First-principles data

In experiments on LiH (Fm-3m), the C44 is 42.4 GPa (single crystal, ultrasonic sound velocity). When LiH [Fm-3m, No. 225] is calculated with vdW-DF2, the c33 is 66.2 GPa, the c44 is 52.9 GPa and the c66 is 52.9 GPa. As measured, CsPbCl3 (Pm-3m) has a C44 of 5.04 GPa (by ultrasound). We ran revPBE on cubic CsPbCl3 and found that its c33 is 40.4 GPa, its c44 is 5.6 GPa and its c66 is 5.6 GPa. Experimentally, HfC (Fm-3m) has a C44 of 180 GPa (B1 NaCl, 298 K). When rock-salt HfC [Fm-3m, No. 225] is calculated with PBE0, the c33 is 536 GPa, the c44 is 198 GPa and the c66 is 198 GPa. When scheelite-type ZrGeO4 is calculated with rev-vdW-DF2, the c33 is 307 GPa, the c44 is 74.2 GPa and the c66 is 96.0 GPa. When α-BiB3O6 is calculated with r²SCAN, the c33 is 132 GPa, the c44 is 14.4 GPa and the c66 is 72.8 GPa. We ran B3LYP on V6O13 [C2/m, No. 12] and found that its c33 is 191 GPa, its c44 is 62.8 GPa and its c66 is 55.5 GPa. When RbI (Fm-3m) is measured, the C44 is 2.8 GPa (295 K). We ran GGA-PBE on rock-salt RbI and found that its c33 is 21.8 GPa, its c44 is 3.0 GPa and its c66 is 3.0 GPa. Experimentally, Nb3Sn (Pm-3n) has a C44 of 40.8 GPa (A15). We ran optB86b-vdW on A15 Nb3Sn and found that its c33 is 230 GPa, its c44 is 28.6 GPa and its c66 is 28.6 GPa. Measurements on Be (P63/mmc) find a C33 of 336.4 GPa (single crystal, 298 K, adiabatic), a C44 of 162.5 GPa (single crystal, 298 K, adiabatic) and a C66 of 135.3 GPa (hexagonal). When Be [P63/mmc, No. 194] is calculated with HSE06+D3, the c33 is 445 GPa, the c44 is 199 GPa and the c66 is 159 GPa. When V3Si (Pm-3n) is measured, the C44 is 81 GPa (300 K). We ran revPBE+D3 on A15 V3Si and found that its c33 is 290 GPa, its c44 is 83.3 GPa and its c66 is 83.3 GPa. As measured, Li2B4O7 (I41cd) has a C33 of 55.4 GPa (tetragonal), a C44 of 57.5 GPa (single crystal, 298 K, plate resonance) and a C66 of 46 GPa (single crystal). We ran DFT-LDA on Li2B4O7 [I41cd, No. 110] and found that its c33 is 46.1 GPa, its c44 is 54.3 GPa and its c66 is 56.0 GPa. When α-BeH2 [Ibam] is calculated with optB88-vdW, the c33 is 90.7 GPa, the c44 is 32.8 GPa and the c66 is 22.9 GPa. When AlB2-type ScB2 [P6/mmm] is calculated with revPBE+D3, the c33 is 399 GPa, the c44 is 209 GPa and the c66 is 245 GPa. We ran GGA-PBE on Ta2AlC MAX phase [P63/mmc, No. 194] and found that its c33 is 326 GPa, its c44 is 151 GPa and its c66 is 113 GPa. As measured, SrTiO3 (Pm-3m) has a C44 of 121.5 GPa (cubic, single crystal, 298 K, adiabatic). When tausonite (SrTiO3) is calculated with B3LYP, the c33 is 330 GPa, the c44 is 122 GPa and the c66 is 122 GPa. We ran vdW-DF2 on cubic BaSnO3 [Pm-3m, No. 221] and found that its c33 is 218 GPa, its c44 is 85.6 GPa and its c66 is 85.6 GPa. We ran revTPSS on AgAuTe4 [P2/c] and found that its c33 is 87.4 GPa, its c44 is 15.8 GPa and its c66 is 32.0 GPa. When Yb2Ti2O7 [Fd-3m] is calculated with RPBE, the c33 is 289 GPa, the c44 is 78.0 GPa and the c66 is 78.0 GPa. We ran LAK on MAX-phase V2GeC and found that its c33 is 305 GPa, its c44 is 166 GPa and its c66 is 90.2 GPa. When cubic CdSe [F-43m, No. 216] is calculated with revTPSS, the c33 is 58.0 GPa, the c44 is 20.5 GPa and the c66 is 20.5 GPa. When Ti5Si3 (P63/mcm) is measured, the C33 is 268 GPa (hexagonal Ti5Si3, 298 K), the C44 is 93 GPa (hexagonal Ti5Si3, 298 K) and the C66 is 89.3 GPa (single crystal, rectangular parallelepiped resonance). We ran revPBE on Ti5Si3 [P63/mcm, No. 193] and found that its c33 is 259 GPa, its c44 is 90.3 GPa and its c66 is 82.9 GPa. In the lab, VN (Fm-3m) shows a C44 of 133 GPa (film, line-focus acoustic microscopy). We ran rev-vdW-DF2 on δ-VN and found that its c33 is 647 GPa, its c44 is 126 GPa and its c66 is 126 GPa. When sodalite-type Ca4Al6WO16 [I-43m, No. 217] is calculated with revTPSS, the c33 is 108 GPa, the c44 is 53.5 GPa and the c66 is 53.5 GPa. We ran PBE+D3 on CaB3O3(OH)5·4H2O [P21/c, No. 14] and found that its c33 is 59.8 GPa, its c44 is 21.9 GPa and its c66 is 17.6 GPa. Experiment gives LuPO4 (I41/amd) a C33 of 382 GPa (Brillouin scattering), a C44 of 84.6 GPa (Brillouin scattering) and a C66 of 21.7 GPa (Brillouin scattering). We ran r²SCAN on zircon-type LuPO4 [I41/amd] and found that its c33 is 397 GPa, its c44 is 86.6 GPa and its c66 is 24.0 GPa. We ran B3LYP on chalcopyrite ZnGeAs2 and found that its c33 is 98.0 GPa, its c44 is 53.0 GPa and its c66 is 51.5 GPa. We ran HSE on Ni2Si [Pnma] and found that its c33 is 369 GPa, its c44 is 64.3 GPa and its c66 is 98.4 GPa. We ran optB88-vdW on TiOCl [Pmmn] and found that its c33 is 32.3 GPa, its c44 is 16.9 GPa and its c66 is 43.6 GPa. When CeVO4 [I41/amd] is calculated with r²SCAN+rVV10, the c33 is 290 GPa, the c44 is 39.2 GPa and the c66 is 6.7 GPa. When orthorhombic CsPbBr3 is calculated with GGA-PBEsol, the c33 is 19.8 GPa, the c44 is 5.2 GPa and the c66 is 6.5 GPa. As measured, NiAl (Pm-3m) has a C44 of 112.1 GPa (single crystal). When B2 NiAl is calculated with vdW-DF2, the c33 is 180 GPa, the c44 is 94.1 GPa and the c66 is 94.1 GPa. We ran r²SCAN on Ti3SiC2 [P63/mmc, No. 194] and found that its c33 is 374 GPa, its c44 is 158 GPa and its c66 is 146 GPa.